r²SCAN+rVV10 run on Lu2MgSe4 (space group Fd-3m) finished: shear modulus = 22 GPa, Young's modulus = 60 GPa
DFT (r2SCAN) run on Cu2CdGeTe2S2(100) surface (space group C2, #5) finished: ionization energy = 4.90 eV
r²SCAN+rVV10 run on Cr2VO8 (space group C2/m) finished: exfoliation energy = 21.7 meV/Å², exfoliation energy without the dispersion term = 7.2 meV/Å²
DFT (r2SCAN) run on Ba2W2N5 (space group C2/m) finished: bulk modulus = 104 GPa
DFT (r2SCAN) run on GdFeNi4(041) surface (space group Cmmm, #65) finished: work function = 3.86 eV
DFT (r2SCAN) run on Sc6Al2N (space group Fm-3m, #225) finished: formation energy = -0.75 eV per atom
DFT (r2SCAN) run on TmVO4 (space group I41/amd, #141) finished: bulk modulus = 153 GPa
DFT (r2SCAN) run on Hf24GeSi7O64 (space group P-42m, #111) finished: volume = 10.6 Å³ per atom
hybrid DFT (HSE06) run on Cr2SiO4 (space group Fddd, #70) finished: largest atomic moment = 3.01 μB, magnetisation = 0.00 T, lead of parallel spins over the best other order = -136 meV per magnetic atom
r²SCAN+U run on γ-Fe2SiO4 (space group Fd-3m, #227) finished: volume = 10.0 Å³ per atom; vs experimental value: volume = 9.98 Å³/atom (296 K, diffraction)
DFT (r2SCAN) run on TaMo2(103) surface (space group I4/mmm, #139) finished: work function = 4.56 eV
r²SCAN+D4 run on Zn8WP8Se7S16 (space group Cm) finished: magnetic moment = 0.00 μB per atom
DFT (r2SCAN) run on Ho6WO12 (space group R-3, #148) (remark: 4f moments left out) finished: magnetic moment = 0.00 μB per atom
RPBE run on IrAl3(11-20) surface (space group P63/mmc, #194), slab: large finished: adsorption energy of CO by RPBE = -1.01 eV
DFT (r2SCAN) run on CaAl4S7 (space group Pmn21) finished: density = 2.15 g/cm³, energy above competing phases = 53 meV/atom, cohesive energy = 4.52 eV/atom
DFT (r2SCAN) run on ordered In0.5Al0.5N (space group P1, #1), no spin finished: formation energy = -0.81 eV per atom
a fit to the RPA's screening (on r²SCAN's bands) run on Sr3Ga2P4 (space group C2/c, #15) finished: inverse range of the screening = 1.22 Å⁻¹
an independent-particle absorption spectrum (r²SCAN, shifted to HSE06's gap) run on Sc2TiO5 (space group Cmc21, #36), gap: HSE06, wavelength: 589, thickness: 500 finished: computed height of the onset of absorption above the band gap = 0.06 eV, refractive index at 589 nm = 2.06, birefringence at 589 nm = 0.045
r²SCAN+rVV10 run on CaSc2O4(302) surface (space group Pnma, #62) finished: surface energy = 1.60 J/m²
r²SCAN+rVV10 run on InAsSe (space group Pnma, #62) finished: density = 5.56 g/cm³, energy above competing phases = 41 meV/atom, cohesive energy = 3.22 eV/atom
DFT (r2SCAN) run on Cu2CdGeSeS3(11-2) surface (space group Cm, #8) finished: surface energy = 0.51 J/m²
r²SCAN+rVV10 run on PbTe2(111) surface (space group I4/mcm, #140) finished: surface energy = 0.38 J/m²
derived from HSE06, and from the study of self-trapping (r²SCAN, with the carrier's self-interaction removed) run on KCdZn2(BO3)2F (space group P-31c, #163) finished: computed band gap less the depth of the self-trapped hole's level = 2.98 eV
hybrid DFT (HSE06) run on ScInO3 (space group R-3, #148) finished: formation energy = -2.65 eV per atom
r²SCANh run on Zn8ScIn8Al7O32 (space group Fmm2) finished: computed band gap with spin-orbit coupling = 3.19 eV, density = 5.61 g/cm³, energy above competing phases = 106 meV/atom
DFT (r2SCAN) run on ZrB (space group Pnma, #62) finished: magnetic moment = 0.00 μB per atom
DFT (r2SCAN) run on ThIrSi3(100) surface (space group I4mm, #107) finished: work function = 4.03 eV
hybrid DFT (HSE06) run on Y3RuO7 (space group C2221) finished: computed least direct gap = 2.45 eV
DFT (r2SCAN) run on SrHf7O15 (space group P-1, #2) finished: depth of the self-trapped hole's level = 2.64 eV, hole self-trapping energy = 0.97 eV, depth of the level of a hole self-trapped on O = 2.64 eV
DFT (r2SCAN) run on Ba6Ga2O8(O2) (space group I4/m), (100) surface finished: surface energy = 0.65 J/m²
r²SCAN+rVV10 run on Na3AsS3(100) surface (space group P213, #198) (remark: about 0.6 eV more on a face of like energy) finished: semilocal electron affinity = 2.08 eV, semilocal ionisation energy = 4.93 eV
r²SCAN+rVV10 run on HfTaN2(100) surface (space group P4/mmm, #123) finished: work function = 2.84 eV